We ran r²SCAN on CaMgPtGa (Cmc21) and found that its density of electronic states at εF is 0.39 per eV per atom.
We ran r²SCAN on tetragonal Ti2RuIr (P4/mmm) and found that its DOS(EF) (with SOC) is 0.69 per eV per atom and its spin-orbit-corrected cohesive energy E_coh is 6.30 eV/atom.
We ran r2SCAN+rVV10 on monoclinic C13H10CuN2O4 (P21) and found that its distance to the convex hull is 238 meV/atom, its cohesive energy of the solid is 5.20 eV/atom and its theoretical density is 1.87 g/cm3.
When triclinic Cr(NH3)4(OH)Cl2·2H2O (P-1) is calculated with r2SCAN+U+rVV10, the volume is 9 Å³ per atom. Experimentally, CrH17N4Cl2O3 (P21/c) has a volume of 9.15 Å³/atom (diffraction).